DFT results

Compound & Symmetry & expt. & Theory & Calculated band gap [eV] \\
\hline
Na4CdO3 & I-4m2 & - & GW (G₀W₀@HSE06) & 3.71 \\
Cr$_{2}$Sn & P4/nmm, tetragonal & - & r2SCAN+rVV10 & 0.00 \\
Sr$_{2}$YBiSe$_{5}$ & P$\bar{1}$, triclinic & - & r2SCAN & 2.76 \\
Y$_{2}$IrGe$_{2}$ & C2/m, monoclinic & - & r2SCAN & 0.00 \\
Ca$_{2}$ScSbO$_{6}$ & P2$_{1}$/c, monoclinic & - & DD-r2SCANH with spin-orbit coupling & 7.07 \\
MnB$_{4}$ & Pnnm, orthorhombic & - & r2SCAN & 0.00 \\
Zn$_{2}$Ti$_{2}$O$_{5}$ & P$\bar{3}$m1, trigonal & - & r2SCAN+U & 0.38 \\
Ti$_{2}$OSe$_{2}$ & P$\bar{3}$m1, trigonal & - & r2SCAN+rVV10 & 0.00 \\
Fe$_{2}$(SO$_{4}$)$_{2}$(OH)$_{2}$·7H$_{2}$O & P1, triclinic & - & r2SCAN+U+rVV10 & 2.86 \\
LiMg$_{2}$Si$_{4}$N$_{7}$ & P2$_{1}$, monoclinic & - & HSE06 & 5.61 \\
SrBi$_{2}$O$_{6}$ & P$\bar{3}$1m, trigonal & optical gap 2.0 eV (diffuse reflectance) & HSE06 with spin-orbit coupling & 2.79 \\
ReMn$_{3}$Al$_{2}$Ge$_{2}$ & P$\bar{4}$m2, tetragonal & - & r2SCAN & 0.00 \\
ZnAl$_{2}$B$_{2}$ON$_{4}$ & P2$_{1}$, monoclinic & - & r2SCAN & 2.52 \\
Ba3Fe4Ru2Ge6 & I4/mmm & - & r2SCAN & 0.00 \\
Zr4Fe4Ge7 & I4/mmm & - & r2SCAN & 0.00 \\
MgZn$_{2}$GaN$_{3}$ & R3m, rhombohedral & - & HSE06 & 1.28 \\
La2MoO6 & Ccce & La2MoO6 (I-42m): band gap 3.65 eV (powder, absorption edge from reflection spectrum) & HSE06 & 4.00 \\
LaYH$_{4}$ & I4$_{1}$/amd, tetragonal & - & HSE06 & 0.00 \\
Ba2Ag2PbBi2Te4 & R-3m & - & r2SCANh & 0.17 \\
SrYMgZr2N5 & R3m & - & HSE06 & 1.65 \\
Mn(NH$_{2}$)$_{2}$ & I$\bar{4}$2d, tetragonal & - & HSE06 & 2.71 \\
BaSr$_{3}$Fe$_{6}$O$_{12}$Te$_{2}$ & C2/m, monoclinic & - & HSE06 & 2.39 \\
SO & I4, tetragonal & - & r2SCAN+rVV10 & 1.11 \\
YAu2InSe5 & P1 & - & r2SCAN+rVV10 & 0.37 \\